formula, symmetry, case, theory, remark, result, experiment
beta-CoAl, -, 6 GPa, MS2, -, N(E) within ~0.2 eV of EF 0.300 states/eV per atom; average vF 2.819 10⁵ m/s, -
Ti6GaSb, "P-6m2, #187", 2.5 GPa, r²SCAN, -, N(E) within ~0.2 eV of EF 0.920 states/eV per atom, -
CoNiAl2, P4/mmm, +1% biaxial strain in the (001) plane, LDA, "doubtful: a missing or small moment may come from starting with too little spin, or none", N(E) within ~0.2 eV of EF 0.640 states/eV per atom; average vF 3.560 10⁵ m/s, -
ordered Ta0.5Nb0.5O2, "Cmmm, #65", -, r²SCAN, -, N(E) within ~0.2 eV of EF 0.471 states/eV per atom, -
Heusler Ni2MnSn, "Fm-3m, #225", -, PBE, -, "N(E) within ~0.2 eV of EF 0.648 states/eV per atom; average vF 4.501 10⁵ m/s; near-EF spin polarization -26.23 %; highest spin magnetic moment among all atomic sites 3.583 Bohr magnetons; Drude plasma energy ħω_p averaged over directions 5.673 eV; bulk resistivity × MFP, directional mean 9.187 10⁻¹⁶ Ω m²", -
TaSiC2, "P-4m2, #115", -, WC, -, N(E) within ~0.2 eV of EF 0.522 states/eV per atom; average vF 3.968 10⁵ m/s, -
WNi, P4/mmm, -, LDA, -, N(E) within ~0.2 eV of EF 0.864 states/eV per atom; average vF 4.366 10⁵ m/s, -
NiCu, "Cmmm, #65", 9 GPa, WC, doubtful, N(E) within ~0.2 eV of EF 0.835 states/eV per atom, -
Re2S3Se, P3m1, on the lattice of W2S3Se, PBE+D3(BJ), -, N(E) within ~0.2 eV of EF 0.790 states/eV per atom; near-EF spin polarization 12.99 %; highest spin magnetic moment among all atomic sites 0.251 Bohr magnetons, -
TaCr3Si4, "R3, #146", +3% [0001] uniaxial strain, revPBE, -, N(E) within ~0.2 eV of EF 0.944 states/eV per atom; strain energy per atom 9.693 meV per atom; uniaxial stress σ (positive in tension) 7.658 GPa, -
Ag2CuSn, P3m1, -, RPBE, -, N(E) within ~0.2 eV of EF 0.359 states/eV per atom; average vF 9.519 10⁵ m/s, -
LaO, Fm-3m, -, RPBE, -, N(E) within ~0.2 eV of EF 0.417 states/eV per atom; average vF 8.496 10⁵ m/s, -
SbO2, "Fm-3m, #225", -, SCAN, -, N(E) within ~0.2 eV of EF 0.475 states/eV per atom; average vF 3.816 10⁵ m/s, -
Re2AgGa, P4/mmm, at 4 GPa, PBE, -, N(E) within ~0.2 eV of EF 0.848 states/eV per atom; average vF 4.435 10⁵ m/s, -
Hg3Bi, "Fm-3m, #225", -, PBEsol, doubtful, N(E) within ~0.2 eV of EF 0.483 states/eV per atom, -
CdFeO2, "P4/mmm, #123", -, LDA, -, N(E) within ~0.2 eV of EF 0.560 states/eV per atom; average vF 3.328 10⁵ m/s; near-EF spin polarization -63.76 %; highest spin magnetic moment among all atomic sites 2.809 Bohr magnetons; modulus of rigidity (Hill average) 56.92 GPa; isotropic Young's modulus in the Voigt–Reuss–Hill (VRH) scheme 152.8 GPa, -
Ni, Fm-3m, -, PBEsol, -, N(E) within ~0.2 eV of EF 1.648 states/eV per atom; average vF 2.845 10⁵ m/s; near-EF spin polarization -79.27 %; highest spin magnetic moment among all atomic sites 0.616 Bohr magnetons, "ordered moment = 0.62 μB (for Ni, neutron scattering)"
Hf3Ta2, "P3m1, #156", -, PBEsol, -, N(E) within ~0.2 eV of EF 1.352 states/eV per atom, -
MnFeGe4, I422, -, PW91, -, N(E) within ~0.2 eV of EF 0.537 states/eV per atom, -
PtPdSi2, "P21/m, #11", (001) plane strained biaxially by -1%, PBE, -, N(E) within ~0.2 eV of EF 0.240 states/eV per atom, -
TaWS4, -, "nanosheet, +4.5% in-plane biaxial strain", PBE, -, N(E) within ~0.2 eV of EF 0.355 states/eV per atom; strain energy per atom 62.67 meV per atom; avg. in-plane σ2D (tension > 0) 6.607 N/m, -
Sc2PdIn, "F-43m, #216", -, WC, "doubtful: a missing or small moment may come from starting with too little spin, or none", N(E) within ~0.2 eV of EF 1.678 states/eV per atom; average vF 0.958 10⁵ m/s, -
Ta2AlGe, "Immm, #71", -, PBE, -, N(E) within ~0.2 eV of EF 0.482 states/eV per atom; average vF 5.237 10⁵ m/s, -
TiVGe2Si2, "F222, #22", -, PBEsol, -, N(E) within ~0.2 eV of EF 0.354 states/eV per atom, -
NiAs-type TiS, -, "(0001) plane strained biaxially by +2.25%, remaining dimensions unchanged", PBE, -, N(E) within ~0.2 eV of EF 0.738 states/eV per atom; average vF 2.583 10⁵ m/s; strain energy per atom 13.24 meV per atom; avg. in-plane stress (+ = tension) 5.819 GPa, -
HfNbSe4, "P2/m, #10", 2 GPa, r²SCAN+rVV10, -, N(E) within ~0.2 eV of EF 0.393 states/eV per atom, -
TiNb2MoN4, "P-3m1, #164", (0001) plane strained biaxially by -1%, PBEsol, -, N(E) within ~0.2 eV of EF 0.383 states/eV per atom; strain energy per atom 4.686 meV per atom; avg. in-plane stress (+ = tension) -7.130 GPa, -
CsTiBr3, P63/mmc, +2% biaxial strain in the (0001) plane, PBEsol, -, N(E) within ~0.2 eV of EF 0.515 states/eV per atom; near-EF spin polarization 76.70 %; strain energy per atom 1.791 meV per atom; avg. in-plane stress (+ = tension) 0.553 GPa, -
Ti4CN3, "Cmmm, #65", +1.2% [001] uniaxial strain, LDA, -, N(E) within ~0.2 eV of EF 0.378 states/eV per atom, -
HfSi4C3Ge2, I-4m2, -3% uniaxial strain along [001], PBEsol, -, N(E) within ~0.2 eV of EF 0.279 states/eV per atom; uniaxial stress σ (positive in tension) -3.482 GPa, -
WTiCV, "R3m, #160", -, PBE+rVV10L, -, N(E) within ~0.2 eV of EF 0.777 states/eV per atom; average vF 2.299 10⁵ m/s, -
Sc2Hf3C4P, R3m, -, LDA, -, N(E) within ~0.2 eV of EF 0.264 states/eV per atom, -